DFT results

PBEsol predicts that tetragonal CdSc₂Se₄ (cadmium scandium selenide) (space group P4̄2m) has a volume per atom of 28.4 Å3/atom.
PBEsol gives trigonal CsF₆NaSe (space group P312) ((0001)-plane biaxial strain: +2%) a theoretical minimum direct band gap of 4.494 eV.
r2SCAN predicts that hexagonal Ge₂Ni₆Si (space group P6̄2m) (remark: doubtful: it includes the strain energy of another functional's geometry) has a heat of formation of -0.37 eV atom⁻¹.
r2SCAN gives orthorhombic OsB2 (space group Pmmn) (-1% biaxial strain in the (001) plane) a theoretical band gap Eg of 0.00 eV. In the lab, unstrained OsB2 (orthorhombic, Pmmn) shows a band gap of 0 eV (metallic, no gap).
PET-MAD-S 1.6 (machine-learned potential) predicts that CoIrGe2 (space group Pmn21) (+2% uniaxial strain along [010], other dimensions held) has an energy relative to the unstrained structure of 5.830 meV/atom and a tension-positive uniaxial stress of 6.213 GPa.
PET-OMAD-S+D3(BJ) (machine-learned potential) predicts that tetragonal MgCd₄Se₅ (magnesium cadmium selenide) (space group I4̄) has a single-crystal elastic constant C44 of 19.53 GPa, a max. Γ phonon freq. (computed cell) of 288.3 cm⁻¹, a Poisson's ratio (Hill) of 0.392, a longitudinal wave velocity of the polycrystalline aggregate of 3.659 km s⁻¹, a transverse wave speed cT in a polycrystalline solid of 1.545 km s⁻¹ and a Debye temperature ΘD from the average sound velocity of 173.7 K.
LDA predicts that cubic Ni₆In₂N (nickel indium nitride) (space group Fm3̄m) has a lowest optical phonon frequency at Γ (imaginary shown as negative) of 99.24 cm⁻¹.
AM05 gives orthorhombic TaNb₂MoP₄ (tantalum niobium molybdenum phosphide) (space group Pmm2) an average DOS within approximately ±0.2 eV of the Fermi level of 0.335 states/eV per atom.
HSEsol gives cubic intermetallic MgPdNiIn (space group F4̄3m) an average DOS within approximately ±0.2 eV of the Fermi level of 0.352 states/eV per atom and an average band velocity magnitude at EF of 9.894 10⁵ m/s.
PBEsol gives W5Ru (space group Cmmm) an electrical resistivity at 300 K of 23.9 μΩ·cm.
r2SCAN gives Hf2ZrTiN4 (space group P-6m2) an electrical resistivity at 300 K of 24.8 μΩ·cm.
HSE06 gives rhombohedral Cd₄PbSeTe₄ (space group R3m) a theoretical band gap Eg of 1.22 eV.